Computed values

Compound; Symmetry; System; Method; Remark; Result; measured
Ba3CaCo2O6; Cm; -; r2SCAN; -; computed lowest unoccupied minus highest occupied band energy on the Brillouin-zone sampling grid (can exceed the band gap, 0 if smaller than 0.1 eV) 1.00 eV; -
In2GaAlAs4; Pm; (001) in-plane biaxial strain of +2%; PBE; -; computed band-gap energy 0.0 eV; -
AuPdSn2; P-31m; -; PBE; -; enthalpy of formation -0.3 eV atom⁻¹; -
InGaAlN3; P3m1; -; r2SCAN; -; computed band-gap energy 1.2 eV; -
MgLa2TiO6; P4/mmm; -; PBEsol; -; average volume per atom 12 Å³ per atom; MgLa2TiO6 (P21/c): volume 12.10 Å³/atom (diffraction)
Ga3Al3As5Sb; P3m1; (0001)-plane biaxial strain: +2%, cell clamped out of plane; PBEsol; without LO-TO splitting; top zone-centre optical mode 358 cm^-1; -
GeSc4Te7; P-3m1; -; HSE06; -; computed minimum direct energy gap 1.803 eV; -
WS2; P63/mmc; (0001) in-plane biaxial strain of -3%; PBE+D3(BJ); -; "softest optical mode frequency at q = 0 (negative if unstable) 30.98 cm^-1; mean electronic dielectric constant ε_∞ 11.55; polarization-averaged long-wavelength refractive index 3.399"; "unstrained WS2 (3R, R3m): electronic permittivity 19 (in the basal plane, 298 K, derived from reflectance at 0.83 um); unstrained WS2 (P63/mmc): refractive index 3.75 (at 1550 nm, in the basal plane, spectroscopic ellipsometry)"
BaCaGa4O8; Imm2; (001) in-plane biaxial strain of -1%; PBE+D3; -; computed minimum direct energy gap 3.171 eV; -
In3GaTe2Se2; -; freestanding sheet, uniaxially strained in-plane by -1%, normal to a shortest lattice vector; SCAN; doubtful; CBM depth below vacuum 4.3 eV; -
Ti2NbTa2C5; Imm2; -; PBEsol; doubtful: it includes the strain energy of another functional's geometry; enthalpy of formation -0.8 eV atom⁻¹; -
Bi4Se3Te3; -; sheet; PBE; -; ionization potential (IP) 5.7 eV; -
TiN; -; (110)-plane biaxial strain: +3%, cell clamped out of plane; PBEsol; -; "nearest-neighbor distance averaged over all atoms 2.135 angstrom; shortest Ti nearest-neighbour distance 2.135 angstrom; maximum distance from Ti to its first-shell neighbors 2.166 angstrom"; -
Hf2SiO; R-3m; -; PBEsol; -; average volume per atom 15 Å³ per atom; -
Ti3Mo3C2O4; P-3m1; -; PBEsol; -; average volume per atom 10 Å³ per atom; -
FeC2N2S2; P-1; (001) in-plane biaxial strain of +0.8%; rVV10; -; "a-axis lattice constant 3.693 angstrom; length of lattice vector b 5.477 angstrom; c-axis length 5.822 angstrom; density 2.585 g/cm³; nearest-neighbor distance averaged over all atoms 1.419 angstrom; shortest C nearest-neighbour distance 1.176 angstrom"; -
Ba2ZrTiO6; Fm-3m; at 10 gigapascals; PBE; -; "a-axis lattice constant 8.106 angstrom; density 6.356 g/cm³; nearest-neighbor distance averaged over all atoms 2.160 angstrom; shortest Ti nearest-neighbour distance 1.968 angstrom; maximum distance from Ti to its first-shell neighbors 1.968 angstrom; volumetric change -5.501 %"; -
SiGe5N8; R-3m; -; PBEsol; -; directional harmonic mean hole mass ⟨1/m_h*⟩⁻¹ 0.756 m_0; -
Sc2InGaSe6; R3; -; SevenNet-l3i5 (machine-learned potential); -; enthalpy of formation -1.0 eV atom⁻¹; -
CsRbMg2Cl6; P-6m2; (0001) in-plane biaxial strain of -3%; PBE0@PBE; -; computed band-gap energy 7.2 eV; -
PbCaO2; P-6m2; -; PBE; -; softest optical mode frequency at q = 0 (negative if unstable) 81.97 cm^-1; -
Sc2TaNbO8; I-4; (001) in-plane biaxial strain of -1%; PBEsol; -; "directional harmonic mean hole mass ⟨1/m_h*⟩⁻¹ 1.582 m_0; E_strained − E_unstrained 3.109 meV atom⁻¹; mean in-plane stress σ_∥ (positive = tensile) -4.730 GPa"; -
Sr2AlNbO6; P4/mmm; -; SevenNet-0 (machine-learned potential); -; "Voigt–Reuss–Hill shear modulus 97.52 GPa; isotropic Young's modulus in the Voigt–Reuss–Hill (VRH) scheme 244.4 GPa; second-order elastic constant C11 320.7 GPa; second-order elastic constant C12 96.86 GPa; second-order elastic constant C13 100.1 GPa; second-order elastic constant C33 257.1 GPa"; -
Ta3Sn; Pm-3m; -; WC; -; computed band-gap energy 0.0 eV; Ta3Sn (A15, Pm-3n): band gap 0 eV (a metal, no gap)
LiYSeTe; P3m1; -; PBE; -; "second-order elastic constant C11 75.59 GPa; second-order elastic constant C12 22.45 GPa; second-order elastic constant C13 10.30 GPa; second-order elastic constant C33 63.12 GPa; second-order elastic constant C44 2.53 GPa"; -
Ba8P4OH2; I4/mmm; -; PBEsol; -; "density 4.811 g/cm³; nearest-neighbor distance averaged over all atoms 2.758 angstrom; a-axis lattice constant 4.966 angstrom; c-axis length 34.72 angstrom; average distance from the P site to the atoms in its nearest-neighbour shell 3.532 angstrom"; -
Ruddlesden–Popper Sr2FeO3F; -; AFM, alternating (001) planes; r2SCAN; -; maximum site-projected spin moment 3.895 μB; -
Na3LiNi4F12; Pm; -; r2SCAN; -; maximum site-projected spin moment 1.740 μB; -
RbNiCl3; P63/mmc; +2% uniaxial strain along [0001]; r2SCAN; -; net magnetization 0.4 μB per atom; -
CSi5; P3m1; -; r2SCAN; -; bulk modulus 109 GPa; -
WMo3O12; Pm; -; HSE06; -; computed minimum direct energy gap 3.585 eV; -
SnMgO2; -; freestanding sheet; r2SCAN; -; average in-plane Young's modulus of the sheet 51.43 N/m; -